rVV10 run on C4H11NO2S [Pmn21], +3.38% shear strain between [100] and [001] finished: hole effective mass (harmonic mean over directions) = 1.435 m_e, strain energy = 0.482 meV per atom, shear stress σs = 0.539 GPa
r2SCAN meta-GGA run on SrSbS4 [P-1] finished: distance from sulfur to the furthest atom in its first coordination sphere = 2.847 Å
r2SCAN meta-GGA run on H₈NC₃Cl [P2₁/c, No. 14], +1.2% uniaxial strain along [010] finished: lowest zone-center optical phonon frequency (negative if imaginary) = 34.53 cm⁻¹, average high-frequency dielectric constant = 2.439, direction-averaged n(0) = 1.562
PET-OMat-S+D3(BJ) (machine-learned potential) run on C10H12N2 [P21/c] (remark: doubtful: it relaxed to a cell whose proportions differ from the given one's by over 8%) finished: atomic volume = 9.2 Å³/atom [measured: volume = 9.28 Å³/atom (298 K, diffraction)]
r2SCAN+D3(BJ) run on C12H12Br4CuN2 [P-1], on the lattice of C12H12Cl4CuN2 finished: average nearest-neighbor distance ⟨dNN⟩ = 1.306 Å, average distance from the Br site to its 3 nearest neighbors = 2.462 Å
HSE06+D3 run on GeH3Cl [Cmc21], +2% biaxial strain in the (001) plane, other dimensions held (remark: doubtful) finished: hole effective mass (harmonic mean over directions) = 1.641 m_e
DFT-LDA run on NbSr₂AlO₆ [P4/mmm, No. 123], P4/mmm order with 67% unlike pairs (remark: doubtful: it includes the strain energy of another functional's geometry) finished: formation energy from the elements = -3.38 eV per atom
N12 run on CrCs₄GeBr₁₂ [R3̄m, No. 166] finished: N(E) within ~0.4 eV of EF = 0.850 states/eV per atom, spin polarization near the Fermi level = 26.93 %, max. atomic spin moment ms = 2.258 μB
PET-OMAD-S (machine-learned potential) run on AgScCaTe₃ [Cmcm, No. 63] finished: lowest zone-center optical phonon frequency (negative if imaginary) = 38.28 cm⁻¹
PET-OMat-S (machine-learned potential) run on Zn₃AuMg₂ [R3̄m, No. 166] finished: shear modulus (VRH average) = 35.22 GPa, Hill Young's modulus EH = 91.25 GPa, elastic tensor component C11 = 120.0 GPa, elastic tensor component C12 = 44.56 GPa, elastic tensor component C13 = 52.73 GPa, elastic tensor component C33 = 131.5 GPa
DFT-LDA run on GaNa₂I₃ [C2/m, No. 12], C2/m order (remark: doubtful: it includes the strain energy of another functional's geometry) finished: formation energy from the elements = -1.18 eV per atom
r2SCAN meta-GGA run on MgY2 [I4/mmm], +0.75% biaxial strain in the (100) plane finished: calculated band gap = 0.00 eV
PET-OMat-S (machine-learned potential) run on chromium ditelluride (CrTe₂) [Pnnm, No. 58] (remark: not the ground state) finished: formation energy from the elements = -0.21 eV per atom
r2SCAN meta-GGA run on RhNi₅MnTa [Pmmm, No. 47], -0.8% uniaxial strain along [010] finished: N(E) within ~0.2 eV of EF = 0.653 states/eV per atom, spin polarization near the Fermi level = -37.71 %, max. atomic spin moment ms = 3.810 μB, strain energy = 0.687 meV per atom, longitudinal stress in uniaxial tension (+) or compression (−) = -2.351 GPa
MACE-MPA-0 (machine-learned potential) run on YPtPdIn [P63mc] finished: atomic volume = 20.8 Å³/atom
HSE06 hybrid DFT run on Ga₂Al₂ScN₅ [I4̄m2, No. 119] finished: calculated minimum vertical band gap = 3.691 eV